Calculations on Fe₂AuF₃ [Fmm2] with r2SCAN+U yield a D_calc of 5.99 g cm⁻³. As measured, Zn2(BO3)(OH) (P21) has a formation enthalpy of -3030 kJ/mol for Zn4B2H2O8 (powder, solution calorimetry in hydrochloric acid). With r²SCAN, we obtain for Zn₂(BO₃)(OH) [P2₁] a ΔH_f of -1.84 eV atom⁻¹. Measurements on Nb2O5 (P2/m) find a shear modulus of 58.5 GPa (polycrystal, 295 K, sonic resonance). Measurements on Nb2O5 (phase not stated) find a Young's modulus of 171 GPa (ceramic, 298 K, extrapolated to zero porosity). Calculations on R-Nb₂O₅ [C2/m] with r2SCAN+rVV10 yield a G of 55 GPa and a Young's modulus of 149 GPa. With r2SCAN+rVV10, we obtain for Cs₂HgSnPo₄ [C222] a mean atomic volume of 42.1 Å^3/atom. With r2SCAN+rVV10, we obtain for CPNF2 [P21/m] a theoretical band gap E_g of 3.86 eV. With r²SCAN, we obtain for YCrRuB₆ [Imm2] (ISPIN = 1) a G of 154 GPa and a Young's modulus of 381 GPa. Calculations on NHS₂F₆ [Imm2] with rev-vdW-DF2 yield a magnetic moment per atom of 0.00 μB/atom. Calculations on Mn₂O₃ [C2/m] (double counting: following, kelvin: 600) with PBEsol+DMFT at 600 K yield a share of the density of states projected onto magnetic ions at the poorer edge of that gap of 66 %. With r2SCAN+U, we obtain for MgMnB₂O₅ [P1̄] a mean atomic volume of 9.9 Å^3/atom. Calculations on Ca₅Pt₂Bi [I4/mcm] with r²SCAN yield a D_calc of 5.89 g cm⁻³, a cohesive energy per atom of 3.93 eV atom⁻¹ and a N(E_F) of 0.63 per eV per atom. Calculations on orthorhombic CaTiO₃ with G0W0 from r2SCAN yield a theoretical direct–fundamental quasiparticle gap difference (G₀W₀, electron–hole interaction neglected) of 0.00 eV. With r²SCAN, we obtain for NaAlSnO₄ [P6̄] a D_calc of 5.23 g cm⁻³, an E_compound − E_competing phases of 61 meV atom⁻¹ and a cohesive energy per atom of 5.10 eV atom⁻¹. Calculations on Tl₂AgScF₆ [P4̄m2] with r²SCAN yield a ΔH_f of -2.69 eV atom⁻¹. Calculations on ordered YBr₀.₅Cl₂.₅ [P2₁/m] with HSE06 yield a theoretical direct gap E_g^dir of 4.88 eV. With r2SCAN+U, we obtain for AgNiPdF5 [Pm] a ΔH_f of -1.61 eV atom⁻¹. With r2SCAN+rVV10, we obtain for RaTiS₃ [C222₁] a ΔH_f of -1.96 eV atom⁻¹. Calculations on RbKCu2F6 [P4/mcc] with r²SCAN yield a D_calc of 4.43 g cm⁻³, an E_compound − E_competing phases of 0 meV atom⁻¹ and a cohesive energy per atom of 3.85 eV atom⁻¹. With r²SCAN, we obtain for Ti8Mo3Rh5 [Pm-3m] a Fermi-level density of states normalized to its average on the emptier side of 0.29 and an average density of states on the emptier side of 0.95 per eV per atom. With r²SCAN, we obtain for Sr₁₂(O₂)₁₃ [P1̄] a theoretical band gap E_g of 0.87 eV. With PBEsol+U+V, we obtain for LiMnPO₄ [Cmcm] (element: Mn) a mean U_LR of 6.62 eV, an average intersite interaction V with the ligands from linear-response theory of 0.96 eV and a d-state share of the valence band edge calculated with PBEsol+U+V of 21 %. Calculations on Lu3YO6 [C2/m] with HSE06 yield a theoretical direct gap E_g^dir of 5.66 eV. With r²SCAN, we obtain for Ta7Ni7B2P5 [Amm2] a mean atomic volume of 12.2 Å^3/atom. With r²SCAN, we obtain for Mn2HfZrO6 [R3] a maximum atomic magnetic moment μ_max of 4.09 μB, a magnetization of 0.00 T and an energy by which FM order is favored over the best competing order of -45 meV per magnetic atom. With r²SCAN, we obtain for CsTaCl₆ [C2/c] a theoretical band gap E_g of 3.22 eV. With r²SCAN, we obtain for CaNiAl₂H [Pmn2₁] (ISPIN = 1) a mean atomic volume of 16.0 Å^3/atom. Calculations on HfNi₃H₄ [Pmn2₁] with r²SCAN yield a D_calc of 9.41 g cm⁻³, an E_compound − E_competing phases of 26 meV atom⁻¹, a cohesive energy per atom of 3.96 eV atom⁻¹ and a N(E_F) of 0.15 per eV per atom. With r²SCAN, we obtain for La₂Y₄O₉ [C2/m] a mean atomic volume of 14.8 Å^3/atom. When RbCl (Fm-3m) is measured, the volume is 35.60 Å³/atom (diffraction). With PBEsol, at 300 K with vibrations, we obtain for B1 RbCl a vibrationally corrected PBEsol equilibrium volume at 300 K of 36.30 Å^3/atom. Calculations on K2LiCrI6 [P-3m1] with r2SCAN+rVV10 yield a magnetic moment per atom of 0.00 μB/atom. As measured, ZnGa2GeN4 (alloy, P63mc) has a band gap of 3.02 eV. With r2SCANh, we obtain for ZnGa2GeN4 [P-42m] a theoretical band gap E_g of 2.55 eV. Calculations on Pd₃As₅Br₂₁ [P1̄] with r2SCAN+rVV10 yield a ΔH_f of -0.43 eV atom⁻¹. Calculations on KNaMgO2 [C2/c] with r²SCAN yield a ΔH_f of -1.94 eV atom⁻¹.